1. tetragonal Ga₅PAs₄ (space group I4̄), biaxial ε∥ = +0.75%, (001) plane: PET-OMat-S (machine-learned potential) V/N 23 A^3/atom
2. orthorhombic WO₃ (space group Cmcm): DFT-r2SCAN me* 0.38 m_0; vs measured: WO3 (P21/c): electron mass = 0.9 m_e (298 K, approximate value)
3. TaTe2, sheet: CHGNet 0.3.0 (machine-learned potential) frequency of the lowest Γ-point optical mode (negative values denote imaginary frequencies) 68.29 cm⁻¹
4. Ru2Ga (space group Cmmm): DFT-PBEsol density 10.72 g/cc, mean nearest-neighbor separation 2.532 Å, unit-cell parameter a 4.277 Å, lattice parameter b 7.393 Å, lattice parameter c 2.664 Å, average of the 11 shortest interatomic distances from the Ru site 2.686 Å
5. orthorhombic KMgFeF₆ (space group Imma): PBE+U net spin moment 0.0 μ_B/atom
6. NaLiS2 (space group P3m1), -1.5% biaxial strain in the (0001) plane: DFT-PBEsol hole eff. mass (directional harmonic avg.) 1.369 m_0, ΔE vs. the undeformed cell 2.821 meV atom⁻¹, average in-plane normal stress (+ tensile, − compressive) -1.394 GPa
7. In3GaSe4 (space group P3m1), +2% biaxial strain in the (0001) plane: PBE+D3(BJ) strain along the (0001) plane normal -1.325 %
8. monoclinic ZrGe₂SiO₈ (space group C2): DFT-PBEsol formation energy from the elements -2.3 eV atom⁻¹
9. orthorhombic TiMnO₄ (space group Pmn2₁): DFT-r2SCAN (remark: not the ground state) maximum site-projected spin moment 2.531 μ_B
10. InAlN2 (space group Cm), +3.6% uniaxial strain along [010], other dimensions held: DFT-r2SCAN calculated bandgap 1.5 eV; vs measured: Al0.5In0.5N (alloy, wurtzite, P63mc): optical gap = 2.56 eV (film, sputtered on sapphire, degenerate n-type 10^20-10^21 cm-3, Burstein-Moss shifted)
11. orthorhombic Pt₂GeSi (space group Pmn2₁): DFT-PBE V/N 16 A^3/atom
12. B2 IrAl (space group Pm3̄m), P = 4 GPa: DFT-PBE (remark: doubtful) mean density of states in a window of roughly ±0.2 eV centred on EF 0.272 states/eV per atom
13. hexagonal WRh₃ (space group P6₃/mmc), biaxial ε∥ = -2%, (0001) plane: DFT-PBE V/N 14 A^3/atom; vs measured: unstrained WRh3 (P63/mmc): volume = 14.00 Å³/atom (diffraction)
14. tetragonal CaPbTi₂O₆ (space group P4/mmm): DFT-PBEsol calculated minimum direct band gap 2.089 eV
15. Ge5SiN8 (space group Pm), +1% uniaxial strain along [001]: DFT-PBE (remark: doubtful) hole eff. mass (directional harmonic avg.) 5.834 m_0
16. trigonal VSSe (space group P3̄m1): PBE+D3(BJ) V/N 18 A^3/atom